First-principles data

According to RPBE, jacobsite (manganous ferrite) has a lattice constant a of 8.558 Å. In experiments on it, a = 8.51 Å (spinel, ceramic, fired at 1330 C in air). According to revPBE, Tl2BiP2S7 [C2/c] (remark: it relaxed far from the starting structure) has a lattice constant a of 24.291 Å, a lattice parameter b of 6.993 Å, a length of lattice vector c of 20.379 Å and a crystallographic angle β of 118.76 degrees. At the GGA-PBE level, L21 Co2TiGa shows a lattice constant a of 5.834 Å. Experimentally, it has a = 5.848 Å (L2_1). According to optB86b-vdW, RbCuZrSe3 [Cmcm] has a lattice constant a of 3.890 Å, a lattice parameter b of 15.086 Å and a length of lattice vector c of 10.172 Å. In the lab, it shows a = 3.895 Å (single crystal, 293 K, single-crystal X-ray diffraction, on the paper's own axes). At the r2SCAN0 level, LiMgVO4 [Cmcm] shows a lattice constant a of 5.591 Å, a lattice parameter b of 8.512 Å and a length of lattice vector c of 6.174 Å. Experiment gives it a = 5.628, b = 8.612, c = 6.238 Å (293 K, diffraction, on the paper's own axes). At the AM05 level, PtHg2 [P4/mmm] shows a lattice constant a of 4.734 Å and a length of lattice vector c of 2.922 Å. Experimentally, it has a = 4.687, c = 2.913 Å (diffraction). At the HSE06 level, tetragonal TlInSe2 [I4/mcm] shows a lattice constant a of 8.209 Å and a length of lattice vector c of 6.913 Å. Experiment gives it a = 8.064, c = 6.833 Å (diffraction). According to r2SCAN+D3, Li2BeF4 [R-3] has a lattice constant a of 13.183 Å and a length of lattice vector c of 8.821 Å. In the lab, Li2BeF4 (R-3) shows a = 13.19, c = 8.87 Å (H1_3 type). At the vdW-DF-cx level, brunogeierite (iron(II) orthogermanate) shows a lattice constant a of 8.363 Å. In experiments on it, a = 8.413 Å (diffraction). At the vdW-DF2 level, praseodymium hexaboride [Pm-3m] shows a lattice constant a of 4.180 Å. As measured, PrB6 (Pm-3m) has a = 4.132 Å (polycrystal). According to vdW-DF3-opt2, protonated trititanate [C2/m] has a lattice constant a of 15.915 Å, a lattice parameter b of 3.736 Å, a length of lattice vector c of 9.436 Å and a crystallographic angle β of 98.61 degrees. At the rev-vdW-DF2 level, rock-salt lanthanum monotelluride [Fm-3m] shows a lattice constant a of 6.445 Å. When LaTe (Fm-3m) is measured, a = 6.41 Å (rock-salt). At the HSE06+D3 level, Ba3Gd2P4S16 [Pbcn] shows a lattice constant a of 18.854 Å, a lattice parameter b of 10.112 Å and a length of lattice vector c of 12.561 Å. Experimentally, it has a = 19.127, b = 10.28, c = 12.648 Å (293 K, diffraction, on the paper's own axes). According to revPBE, chromous fluoride [P2_1/c] has a lattice constant a of 3.952 Å, a lattice parameter b of 4.786 Å, a length of lattice vector c of 5.558 Å and a crystallographic angle β of 118.70 degrees. In experiments on it, a = 3.513, b = 4.713, c = 5.565 Å (293 K, powder XRD, on the paper's own axes). At the vdW-DF-cx level, beta-magnesium molybdate shows a lattice constant a of 10.325 Å, a lattice parameter b of 9.317 Å, a length of lattice vector c of 7.072 Å and a crystallographic angle β of 107.06 degrees. At the PBE+D3 level, D022 niobium trialuminide [I4/mmm] shows a lattice constant a of 3.806 Å and a length of lattice vector c of 8.521 Å. In experiments on it, a = 3.841, c = 8.609 Å (D0_22). At the r2SCAN+D4 level, zinc-blende aluminium arsenide shows a lattice constant a of 5.660 Å. Experimentally, it has a = 5.662 Å (cubic). At the r²SCAN level, RbPb2Cl5 [P2_1/c] shows a lattice constant a of 9.017 Å, a lattice parameter b of 8.063 Å and a length of lattice vector c of 12.621 Å. According to HSEsol, gadolinium scandium oxide [Pnma] has a lattice constant a of 5.699 Å, a lattice parameter b of 7.875 Å and a length of lattice vector c of 5.435 Å. Experimentally, it has a = 5.745, b = 7.931, c = 5.481 Å (orthorhombic perovskite, Pnma setting, powder X-ray diffraction, on the paper's own axes). According to vdW-DF2, NaOsO3 [Pnma] has a lattice constant a of 5.503 Å, a lattice parameter b of 7.737 Å and a length of lattice vector c of 5.429 Å. As measured, it has a = 5.384, b = 7.58, c = 5.328 Å (synchrotron powder XRD, on the paper's own axes). According to SCAN, cubic dithallium trioxide has a lattice constant a of 10.601 Å. In the lab, it shows a = 10.539 Å (powder, 295 K, X-ray diffraction). At the revPBE level, rhombohedral bismuth(III) iodide [R-3] (remark: it relaxed far from the starting structure) shows a lattice constant a of 8.023 Å and a length of lattice vector c of 28.804 Å. In experiments on BiI3 (R-3), a = 7.5, c = 20.68 Å (BiI3 type). At the r2SCAN+rVV10 level, wurtzite-derived beryllium silicon nitride shows a lattice constant a of 4.965 Å, a lattice parameter b of 5.734 Å and a length of lattice vector c of 4.668 Å. Measurements on it find a = 4.977, b = 5.747, c = 4.674 Å (diffraction, on the paper's own axes). At the LAK level, FeB-type YNi [Pnma] shows a lattice constant a of 7.343 Å, a lattice parameter b of 4.121 Å and a length of lattice vector c of 5.598 Å. In the lab, it shows a = 7.12 Å (single crystal, single-crystal rotation and Weissenberg X-ray photographs, on the paper's own axes). According to optB86b-vdW, iron dibromide [P-3m1] has a lattice constant a of 3.671 Å and a length of lattice vector c of 6.189 Å. Experimentally, it has a = 3.74, c = 6.171 Å (hexagonal). At the GGA-PBE level, CaI2 [P-3m1] shows a lattice constant a of 4.543 Å and a length of lattice vector c of 7.874 Å. Experiment gives CaI2 (P-3m1) a = 4.49 Å (CdI2 type). At the GGA-PBEsol level, rock-salt vanadium(III) nitride [Fm-3m] shows a lattice constant a of 4.073 Å. Measurements on it find a = 4.118 Å (fcc). At the HSE06 level, brannerite-type MgV2O6 [C2/m] (remark: it relaxed far from the starting structure) shows a lattice constant a of 9.939 Å, a lattice parameter b of 3.499 Å, a length of lattice vector c of 6.932 Å and a crystallographic angle β of 98.66 degrees. When it is measured, a = 9.28, b = 3.501, c = 6.731 Å (powder, X-ray diffraction, on the paper's own axes). At the PBE0 level, Tl2Hg3Se4 [C2/c] shows a lattice constant a of 12.463 Å, a lattice parameter b of 6.926 Å, a length of lattice vector c of 13.938 Å and a crystallographic angle β of 113.68 degrees. According to PBE+D3, Ba3Tb2P4S16 [Pbcn] has a lattice constant a of 18.969 Å, a lattice parameter b of 10.204 Å and a length of lattice vector c of 12.553 Å. Experiment gives Ba3Tb2P4S16 (Pbcn) a = 19.113, b = 10.261, c = 12.616 Å (293 K, diffraction, on the paper's own axes). At the r2SCAN+D4 level, Sm4GaSbS9 [Aea2] shows a lattice constant a of 13.651 Å, a lattice parameter b of 14.023 Å and a length of lattice vector c of 14.250 Å. In the lab, it shows a = 13.64, b = 13.983, c = 14.166 Å (293 K, diffraction, on the paper's own axes). At the revTPSS level, pyrite-type ruthenium diselenide shows a lattice constant a of 5.943 Å. As measured, it has a = 5.934 Å (diffraction).